Calculated properties

formula & space group & system & functional & remark & result & expt. \\
\hline
SnCl2 & C2/m, No. 12 & nanosheet, 2-layer slab & rVV10 & - & cleaving energy 0.37 J/m^2 & - \\
RhPoBr & C2/m & - & HSE06+D3 & - & average layer-to-layer distance 5.904 Å & - \\
Cu3In7 & Im-3m, No. 229 & - & LDA & - & mean density of states in a window of roughly ±0.4 eV centred on E_F 0.400 states/eV per atom & - \\
K2MgCoH6 & P-3m1 & (11-20) surface, 11.5 Å film & r²SCAN & - & mean density of states in a window of roughly ±0.2 eV centred on E_F 0.303 states/eV per atom & - \\
RuCoAl2 & Pmm2, No. 25 & neutral Al vacancy (VAl) (next to 6 Al, 2 Co and 6 Ru), cell size N_atoms = 24 & MS-PBEl & - & mean density of states in a window of roughly ±0.4 eV centred on E_F 0.680 states/eV per atom & - \\
Sr2SiO4 & Fddd, No. 70 & (001) slab, t_film = 9.7 Å & HISS & doubtful: it includes the strain energy of another functional's geometry & surface energy per unit area 0.79 J/m^2 & - \\
CaAu2In2 & I4/mmm, No. 139 & (100) slab, t_film = 8.6 Å & rMS-RPBEl & - & work function Φ 3.73 eV & - \\
Pt6AuCu5 & Immm, No. 71 & (010) slab, t_film = 10.9 Å & PBEsol & - & mean density of states in a window of roughly ±0.2 eV centred on E_F 1.068 states/eV per atom & - \\
ordered Ru5Si0.5Ge0.5 & C2/m, No. 12 & - & mBEEF & doubtful: it includes the strain energy of another functional's geometry & mixing energy relative to Ru5Ge and Ru5Si in the Cmmm structure 1.820 meV/atom & - \\
Ca6Ge2O & P21/c & neutral Ca vacancy (site 2 of 3), 36-atom cell, from the pure elements & vdW-DF3-opt2 & doubtful: it includes the strain energy of another functional's geometry & defect formation enthalpy ΔH_f 1.57 eV & - \\
HfZrMoIr & F-43m, No. 216 & (110) slab, t_film = 6.9 Å & r²SCAN & - & surface energy per unit area 2.46 J/m^2 & - \\
YCuAs2 & I4/mmm, No. 139 & - & PBEsol & - & mean atomic volume 18.1 Å³ per atom & YCuAs2 (P4/nmm): volume = 18.67 Å³/atom (293 K, diffraction) \\